monoclinic LiO$_{3}$Cl (space group P2$_{1}$/m) by MACE-MPA-0 (machine-learned potential) -> V/N 13.4 Å³ per atom
hexagonal BAs (boron arsenide) (space group P6$_{3}$/mmc) by WC -> V/N 12.3 Å³ per atom; vs experiment: BAs (F-43m): volume = 13.63 Å³/atom (diffraction)
In2GaAlSb4 (space group Pmm2) by MACE-MPA-0 (machine-learned potential) -> V/N 32.8 Å³ per atom
tetragonal intermetallic AlPt$_{2}$ (space group I4/mmm) by DFT (PBE) -> V/N 14.9 Å³ per atom
B3 zinc(II) oxide, +3% [111] uniaxial strain by Tersoff (force field) -> V/N 11.9 Å³ per atom; vs experiment: unstrained ZnO (P63mc): volume = 11.90 Å³/atom (298 K, diffraction)
monoclinic scandium indium nitride (Sc$_{3}$InN$_{4}$) (space group C2/m), C2/m configuration, 46% heteroatomic pairs by SevenNet-0 (machine-learned potential) -> V/N 11.8 Å³ per atom
rock salt tin(II) sulfide (space group Fm$\bar{3}$m) by DFT (PBE) -> V/N 25.4 Å³ per atom; vs experiment: volume = 24.39 Å³/atom (diffraction)
hexagonal titanium molybdenum aluminum carbide (Ti$_{2}$MoAlC$_{2}$) (space group P6$_{3}$mc), (11$\bar{2}$0) biaxial strain, ε = -3% by DFT (r2SCAN) -> V/N 11.9 Å³ per atom
rock salt indium(III) nitride (space group Fm$\bar{3}$m) by GFN1-xTB (tight binding) -> V/N 14.4 Å³ per atom; vs experiment: InN (P63mc): volume = 15.39 Å³/atom (diffraction)
Mn3RhN (space group Pm-3m) by DFT (r2SCAN) -> V/N 10.3 Å³ per atom
trigonal Ge$_{2}$PbC$_{3}$ (space group P3m1), -1.5% [0001] uniaxial strain by DFT (r2SCAN) -> V/N 14.3 Å³ per atom
TaNb7N8 (space group Fmm2), -1% uniaxial strain along [001] by PET-MAD-S 1.6 (machine-learned potential) -> V/N 10.9 Å³ per atom